{"formula": "hexagonal close-packed silver", "case": "(0001) face, t_film = 16.4 Å", "xc": "PBE+D3(BJ)", "remark": "doubtful: the k-mesh, or the interpolation on it, may be too coarse", "WF [eV]": 4.55, "measured": "Ag (phase not stated): work function = 4.3 eV (average of many determinations)"}
{"formula": "MoPI", "sg": "P6_3mc", "case": "two-dimensional structure, thickness of 4 layers", "xc": "DFT-r2SCAN", "remark": "doubtful", "WF [eV]": 3.37}
{"formula": "AgCu", "sg": "P4/nmm", "case": "(001) face, t_film = 14.3 Å", "xc": "DFT-PBEsol", "WF [eV]": 4.54}
{"formula": "ordered FeSe0.5Te0.5", "sg": "P-6m2", "case": "(11-20) face, t_film = 7.8 Å", "xc": "DFT-PBEsol", "WF [eV]": 4.48}
{"formula": "LaPd2Si2", "sg": "I4/mmm", "case": "(100) face, t_film = 6.5 Å", "xc": "DFT-PBE", "WF [eV]": 3.87}
{"formula": "ordered W0.5Mo0.5N", "sg": "P3m1", "case": "(11-20) face, t_film = 8.7 Å", "xc": "DFT (LDA)", "WF [eV]": 4.29}
{"formula": "FePTe3", "case": "two-dimensional structure", "xc": "DFT-PBEsol", "remark": "doubtful", "WF [eV]": 4.79}
{"formula": "anti-Ruddlesden-Popper Ca4P2O", "case": "(100) face, t_film = 6.7 Å", "xc": "DFT-PBEsol", "WF [eV]": 3.17}
{"formula": "HfSnSe2S2", "case": "two-dimensional structure", "xc": "DFT-PBE", "WF [eV]": 6.15}
{"formula": "NiSi (nickel monosilicide)", "case": "(100) thin film, around 10 angstroms thick, outermost silicon swapped out for aluminum", "xc": "revPBE", "WF [eV]": 4.05}
{"formula": "Ni2AuAlSb2", "sg": "R3m", "case": "(11-20) face, t_film = 8.3 Å", "xc": "DFT-PBEsol", "WF [eV]": 4.72}
{"formula": "WSn2", "sg": "P6_222", "case": "(0001) face, t_film = 5.0 Å", "xc": "DFT-PBEsol", "WF [eV]": 4.30}
{"formula": "Li2Sn5", "sg": "P4/mbm", "case": "(100) face, t_film = 10.2 Å", "xc": "DFT-PBEsol", "WF [eV]": 3.88}
{"formula": "KZnBi", "sg": "P4/nmm", "case": "(100) face, t_film = 11.8 Å", "xc": "rSCAN", "WF [eV]": 3.15}
{"formula": "Y2Al3As2", "sg": "C2/m", "case": "(001) face, t_film = 7.0 Å", "xc": "DFT-PBEsol", "WF [eV]": 3.53}
{"formula": "Ru5Ni", "sg": "Pmn2_1", "case": "(100) face, t_film = 6.8 Å", "xc": "DFT-PBE", "WF [eV]": 4.50}
{"formula": "ZrTi2N3", "sg": "Immm", "case": "(001) face, t_film = 18.6 Å", "xc": "DFT-PBEsol", "WF [eV]": 3.23}
{"formula": "Ni3In2Sb2", "sg": "C2/m", "case": "(001) surface, 5.1 Å film", "xc": "DFT-PBE", "WF [eV]": 4.27}
{"formula": "Ni2Al5", "sg": "R-3m", "case": "(11-20) face, t_film = 5.6 Å", "xc": "revPBE", "WF [eV]": 3.96}
{"formula": "Ti2SeS", "sg": "Imm2", "case": "(100) surface, 5.0 Å film", "xc": "DFT-PBE", "WF [eV]": 3.92}
{"formula": "La3In", "case": "(111) thin film, around 9 angstroms thick, outermost indium swapped out for tin", "xc": "DFT-PBE", "WF [eV]": 3.00}
{"formula": "ZrPtSe3Te", "sg": "Cm", "case": "two-dimensional structure, thickness of 2 layers", "xc": "PBE+D3(BJ)", "remark": "doubtful", "WF [eV]": 4.57}
{"formula": "B32 NaIn", "case": "(001) face, t_film = 5.6 Å", "xc": "DFT-PBE", "WF [eV]": 3.08}
{"formula": "ZrTi2", "sg": "P-6m2", "case": "(11-20) face, t_film = 11.7 Å", "xc": "r²SCAN+rVV10", "WF [eV]": 4.42}
{"formula": "MoSiO4", "sg": "Cmmm", "case": "(100) face, t_film = 6.3 Å", "xc": "DFT-PBEsol", "WF [eV]": 5.45}
{"formula": "AlAs (aluminum arsenide)", "case": "(110) thin film, around 14 angstroms thick, outermost arsenic swapped out for nitrogen", "xc": "DFT-PBE", "WF [eV]": 4.64}
{"formula": "ScAu2", "sg": "I4/mmm", "case": "(001) surface, 13.2 Å film", "xc": "WC", "WF [eV]": 4.45}
{"formula": "ZrSiS (zirconium silicon sulfide)", "sg": "P4/nmm", "case": "(100) face, t_film = 8.8 Å", "xc": "DFT-r2SCAN", "WF [eV]": 4.55}
{"formula": "Au2Cu3", "sg": "C2/m", "case": "(001) surface, 16.7 Å film", "xc": "PW91", "WF [eV]": 4.50}
{"formula": "PtAs2 (platinum diarsenide)", "sg": "P-3m1", "case": "(11-20) face, t_film = 7.2 Å", "xc": "DFT-PBE", "WF [eV]": 4.70}
{"formula": "MnNbAs2", "sg": "P-3m1", "case": "(10-10) face, t_film = 9.3 Å", "xc": "DFT-PBE", "WF [eV]": 4.74}
{"formula": "Nb (niobium)", "case": "(110) face, t_film = 9.4 Å", "xc": "DFT-PBEsol", "WF [eV]": 4.61, "measured": "work function = 4.63 eV ((110) face)"}